crystal, space group, system, expt., functional, remark, result
K2PdF4, P4/mmm, -, -, hybrid DFT (HSE06), -, calculated widest gap near the Fermi level 3.688 eV; calculated gap between filled and empty levels 3.688 eV
Ag2Hg7P8Br6, C2/m, "Pd substituting for Ag, 1 in 4", -, DFT (r2SCAN), -, calculated widest gap near the Fermi level 0.503 eV; calculated gap between filled and empty levels 0.000 eV
triclinic Ag9BS6, "P1, no. 1", "neutral vacant sulfur site (VS) (site 6 of 6), 32 atoms/cell", -, r2SCANh, -, calculated widest gap near the Fermi level 1.483 eV; calculated gap between filled and empty levels 1.483 eV
HfO2, Pca21, -, "HfO2 (monoclinic, P21/c): band gap = 6.0 eV (approximate)", DD-r2SCANH, -, calculated widest gap near the Fermi level 6.877 eV; calculated gap between filled and empty levels 6.877 eV
RbMg4Sb3, R-3m, "neutral Sb vacancy (4-fold site), 32-atom cell", -, hybrid DFT (HSE06), -, calculated widest gap near the Fermi level 1.110 eV; calculated gap between filled and empty levels 0.000 eV
rhombohedral Zn3InAlSe6, "R3, no. 146", "chlorine dopant on a selenium site (ClSe) (next to 1 In and 3 Zn), sublattice concentration 1/18", -, DD-RSH-CAM, -, calculated widest gap near the Fermi level 1.488 eV; calculated gap between filled and empty levels 0.788 eV; net spin moment of the cell 1 μB; largest spin moment on one atom 0.298 μB
monoclinic HfS3 (hafnium trisulphide), "P21/m, no. 11", -, "optical gap = 1.95 eV (ZrSe3 type, diffuse reflectance spectroscopy)", r2SCAN0, -, calculated widest gap near the Fermi level 2.875 eV; calculated gap between filled and empty levels 2.875 eV
trigonal Cd2OS, "P3m1, no. 156", "neutral vacant cadmium site (VCd) (next to 3 O and 1 S), 36 atoms/cell", -, DFT (r2SCAN), "doubtful: the moment doesn't fit the electron count, so bands are partly filled on this k-mesh", calculated widest gap near the Fermi level 0.460 eV; calculated gap between filled and empty levels 0.000 eV
BeCu2SiSe4, I-42m, -, -, DD-RSH-CAM, -, calculated widest gap near the Fermi level 2.065 eV; calculated gap between filled and empty levels 2.065 eV
GaAl2P2As, I-4m2, "Pb substituting for Al, 5.56% Pb", -, hybrid DFT (HSE06), "doubtful: the k-mesh, or the interpolation on it, may be too coarse", calculated widest gap near the Fermi level 1.409 eV
monoclinic Ba2MgAl2As4, "C2/m, no. 12", "neutral vacant aluminum site (VAl), 36 atoms/cell", -, DFT (LDA), -, calculated widest gap near the Fermi level 0.643 eV; calculated gap between filled and empty levels 0.000 eV
orthorhombic CuSiO3 (copper(II) metasilicate), "Pmma, no. 51", "tin dopant on a silicon site (SnSi), with 12.5% tin", "undoped CuSiO3 (dehydrated dioptase, R-3): band gap = 3.52 eV (powder, 300 K, UV-VIS reflectance)", hybrid DFT (HSE06), not the ground state, calculated widest gap near the Fermi level 3.473 eV; calculated gap between filled and empty levels 3.473 eV; net spin moment of the cell 8 μB; largest spin moment on one atom 0.752 μB
ZnSnSi2O7, C2/c, "Cd substituting for Zn, 1 in 4", -, evGW@r2SCAN, -, calculated widest gap near the Fermi level 6.162 eV; calculated gap between filled and empty levels 6.162 eV
beta-Li3TaO4, C2/c, -, smallest direct gap = 4.85 eV (diffuse reflectance), hybrid DFT (HSE06), -, calculated widest gap near the Fermi level 6.202 eV; calculated gap between filled and empty levels 6.202 eV
orthorhombic InGa2AlAs4, "Amm2, no. 38", "tin dopant on an indium site (SnIn), sublattice concentration 1/8", -, DFT (r2SCAN), -, calculated widest gap near the Fermi level 0.778 eV; calculated gap between filled and empty levels 0.000 eV
orthorhombic BaHgSe2, "Pmc21, no. 26", "cadmium dopant on a mercury site (CdHg) (3-fold site), with 12.5% cadmium", undoped BaHgSe2 (Pmc21): band gap = 1.56 eV (optical diffuse reflectance spectroscopy), evGW0@PBEsol, -, calculated widest gap near the Fermi level 1.742 eV; calculated gap between filled and empty levels 1.742 eV
monoclinic Zn7S4Se3, "Cm, no. 8", "neutral vacant selenium site (VSe) (site 1 of 3), 28 atoms/cell", -, DD-r2SCANH, -, calculated widest gap near the Fermi level 2.815 eV; calculated gap between filled and empty levels 2.815 eV
Ge6SSe4Te, P3m1, "neutral S-on-Se antisite (site 4 of 4), 36-atom cell", -, DFT-PBEsol, -, calculated widest gap near the Fermi level 0.228 eV; calculated gap between filled and empty levels 0.228 eV
Hf2S3Se, -, sheet, -, hybrid DFT (HSE06), -, calculated widest gap near the Fermi level 1.854 eV; calculated gap between filled and empty levels 1.854 eV
In4GaAl2N7, Cm, -, -, DFT-PBEsol, -, calculated widest gap near the Fermi level 0.572 eV; calculated gap between filled and empty levels 0.572 eV
tetragonal AgCd2AlSe4, "I-42m, no. 121", -, -, hybrid DFT (HSE06), -, calculated widest gap near the Fermi level 1.823 eV; calculated gap between filled and empty levels 1.823 eV
rhombohedral AgF2H, "R-3m, no. 166", -, -, WC, -, calculated widest gap near the Fermi level 1.506 eV; calculated gap between filled and empty levels 1.506 eV
rhombohedral LiLa2FeO6, "R-3, no. 148", "indium dopant on an iron site (InFe), sublattice concentration 1/4", -, r2SCAN+rVV10, not the ground state, calculated widest gap near the Fermi level 0.989 eV; calculated gap between filled and empty levels 0.153 eV
monoclinic Mg4CdZnO6, "C2/m, no. 12", -, -, evGW@r2SCAN, -, calculated widest gap near the Fermi level 5.204 eV; calculated gap between filled and empty levels 5.204 eV
KPO2F2, Pnma, "As substituting for P, 1 in 4", -, OFR2, -, calculated widest gap near the Fermi level 4.534 eV; calculated gap between filled and empty levels 4.534 eV
orthorhombic Pb3Ti2SnO9, "Pmm2, no. 25", -, -, mTASK, -, calculated widest gap near the Fermi level 3.260 eV; calculated gap between filled and empty levels 3.260 eV
V2OF4, P-1, "neutral F vacancy (3-fold site), 28-atom cell", -, r2SCAN0, -, calculated widest gap near the Fermi level 2.769 eV; calculated gap between filled and empty levels 2.769 eV; net spin moment of the cell 17 μB; largest spin moment on one atom 2.313 μB
BiSeBr (bismuth selenide bromide), -, "neutral vacant selenium site (VSe) in a sheet, 36 atoms/cell", -, mBEEF, -, calculated widest gap near the Fermi level 1.166 eV; calculated gap between filled and empty levels 1.166 eV
MoO3-II, P21/m, "Au substituting for Mo, 1 in 8", undoped MoO3 (Pnma): band gap = 2.9 eV (direct), hybrid DFT (HSE06), -, calculated widest gap near the Fermi level 1.915 eV; calculated gap between filled and empty levels 1.915 eV; net spin moment of the cell 1 μB; largest spin moment on one atom 0.886 μB
trigonal Cd7HgSe7Te, "P3m1, no. 156", "gallium dopant on a cadmium site (GaCd) (site 1 of 7), sublattice concentration 1/21", -, hybrid DFT (HSE06), -, calculated widest gap near the Fermi level 0.440 eV; calculated gap between filled and empty levels 0.000 eV
minium (lead tetroxide), -, "gold dopant on a lead site (AuPb) (3-fold site), sublattice concentration 1/12", Pb3O4 (P42/mbc): band gap = 2.1 eV (n-type), DFT-PBEsol, -, calculated widest gap near the Fermi level 0.980 eV; calculated gap between filled and empty levels 0.000 eV
MgGeP2, I-42d, "Pb substituting for Ge, 25% Pb", "undoped MgGeP2 (sphalerite, F-43m): band gap = 2.0 eV", HISS+SOC, -, calculated widest gap near the Fermi level 2.189 eV; calculated gap between filled and empty levels 2.189 eV